PBEsol gives MgPtGe (space group F-43m, No. 216) a volume of 18.3 Å³ per atom.
HSE06 with spin-orbit coupling predicts that ThAs2 (space group Pnma, No. 62) has a bandgap calculated using HSE06 with SOC of 0.00 eV, an E_inv (HSE06, negative for inverted bands) of 0.25 eV and a HSE06 topological band gap of 0.00 eV.
time-dependent LDA gives TcRuSi2 (space group Fm-3m) a main EELS peak energy (TDDFT) of 23.9 eV.
r²SCAN+rVV10 gives Rb3CuS2 (space group R-3c, No. 167) a formation energy per atom of -1.06 eV per atom.
isotropic Eliashberg theory in PBEsol gives Ti2MoH2 (space group I4/mmm, No. 139) an isotropic Eliashberg Tc of 4.3 K.
r²SCAN gives ScTeBr (space group Pmmn, No. 59) a hole effective mass in the heaviest direction of 20.29 mₑ, a splitting between the top two valence bands at the VBM of 0.90 eV, a closest approach in energy of the next band to the lowest conduction band in the vicinity of the CBM of 0.00 eV, a minimum splitting between the top two valence bands near the VBM of 0.71 eV and a mean intralayer effective mass of holes with the r²SCAN functional of 0.27 mₑ.
As measured, TbAs (Fm-3m) has a formation enthalpy of -75 kcal/mol (NaCl structure). r²SCAN predicts that TbAs (space group Fm-3m, No. 225) has a formation energy per atom of -1.83 eV per atom.
HSE06 predicts that LuGeF7 (space group P2_1, No. 4) has a calculated min. direct gap of 8.28 eV.
r²SCAN predicts that Mg2PtO4 (space group Imma) has a calculated min. direct gap of 1.59 eV.
In the lab, Rb2LiVO4 (Cmc21) shows a band gap of 3.8 eV (orthorhombic Cmc21, powder, UV-vis-NIR diffuse reflectance). r²SCAN+rVV10 gives Rb2LiVO4 (space group Cmc2_1, No. 36) a calculated E_gap of 4.39 eV.
r²SCAN predicts that Nd3GaO6 (space group Cmc2_1, No. 36) has a max. k_t² of 0.2 %, a maximum longitudinal piezoelectric coefficient d33 of 2.7 pC/N, a piezoelectric coefficient e33 along the direction of its maximum of 0.21 C m⁻², a maximum effective transverse piezoelectric coefficient e31,f of 0.38 C m⁻², a highest longitudinal piezoelectric g constant of 20.5 mV m/N and a highest thin-film figure of merit for energy harvesting (e31,f²/ε) of 1.1 GPa.
r²SCAN predicts that ZrCuGe (space group P6_3/mmc, No. 194) has a mass density of 7.71 g/cm³, an energy relative to competing phases of 48 meV/atom, a cohesion energy of 5.08 eV per atom and a density of states at the Fermi energy of 0.36 per eV per atom.
r²SCAN predicts that GeSiO4 (space group I-4, No. 82) has a total magnetic moment per atom of 0.00 Bohr magnetons per atom.
r²SCAN gives Sr4Cl5F3 (space group Pm, No. 6) a mass density of 3.74 g/cm³, an energy relative to competing phases of 59 meV/atom and a cohesion energy of 4.72 eV per atom.
r²SCAN predicts that Pb2WO5 (space group C2/m, No. 12) has an electron DOS mass of 1.17 mₑ, a lightest principal electron mass of 0.67 mₑ, a largest principal value of the conduction-band effective mass tensor of 2.20 mₑ, an interband spacing to the next-higher band at the electron band edge of 0.73 eV, a hole DOS mass of 4.32 mₑ and a lowest hole effective mass in any crystal direction of 1.34 mₑ.
HSE06 gives InAlTe3 (space group Cc, No. 9) a calculated E_gap of 1.84 eV.
r²SCAN gives SrNiCuAs2 (space group I-4m2, No. 119) a mass density of 6.49 g/cm³, an energy relative to competing phases of 35 meV/atom, a cohesion energy of 3.87 eV per atom and a density of states at the Fermi energy of 0.42 per eV per atom.
r²SCAN+rVV10 predicts that AgI3 (space group Immm) has a mass density of 5.76 g/cm³ and a cohesion energy of 1.99 eV per atom.
r²SCAN+rVV10 predicts that SnB2O3F2 (space group P3, No. 143) has a formation energy per atom of -2.51 eV per atom.
r²SCAN gives BaBiO2I (space group Cmcm, No. 63) a formation energy per atom of -2.02 eV per atom.
r²SCAN+D4 predicts that SbS3F5 (space group C2) has a mass density of 2.98 g/cm³.
r²SCAN predicts that Hf4Nb5H7 (space group I4mm, No. 107) has a mass density of 10.24 g/cm³, an energy relative to competing phases of 99 meV/atom, a cohesion energy of 4.89 eV per atom and a density of states at the Fermi energy of 0.68 per eV per atom.
Experimentally, HgCr2O4 (Fd-3m) has a density of 7540 kg/m³ (cubic F). HSE06 predicts that HgCr2O4 (space group Fd-3m, No. 227) has a calculated min. direct gap of 3.13 eV, a calculated band-gap energy (incl. SOC) of 2.44 eV and a mass density of 7.52 g/cm³.
phonons alone in PBEsol, at 300 K predicts that La2CF (space group P-3m1) has an electron λ_mfp(300 K) of 2.4 nm.
r²SCAN+rVV10 gives NbReO6 (space group P1, No. 1) a mass density of 5.95 g/cm³ and a cohesion energy of 6.18 eV per atom.
PBEsol, from the optical spectrum predicts that Li7Hg (space group Pm-3, No. 200) (wavelength: 555, thickness: 10) has a free-carrier plasma energy of 5.32 eV.
r²SCAN+rVV10 predicts that Sr2OI2 (space group Ibam, No. 72) has a total magnetic moment per atom of 0.00 Bohr magnetons per atom.
r²SCAN+rVV10 gives TlHgF2 (space group C2/m, No. 12) (remark: without LO-TO splitting) a top zone-centre optical mode of 349 cm⁻¹.
As measured, PdTe2 (P-3m1) has a formation enthalpy of -75.75 kJ/mol, or -0.2617 eV/atom (298.15 K, solution calorimetry). r²SCAN predicts that PdTe2 (space group Pa-3, No. 205) (no spin) has a formation energy per atom of -0.29 eV per atom.
r²SCAN predicts that Nb2BAs (space group P-6m2, No. 187) has a volume of 15.6 Å³ per atom.
isotropic Eliashberg theory in PBEsol predicts that MgTa3C4 (space group Pm-3m, No. 221) has an isotropic Eliashberg Tc of 4.3 K.
r²SCAN with independent particles and HSE06's gap predicts that Ca3Sn12(BO3)10 (space group P-1, No. 2) has an IPA optical dielectric constant of 3.66, an Abbe number of 17.4, a polarization anisotropy of the absorption onset of 0.06 eV and an α at λ = 589 nm of 0.00 per μm.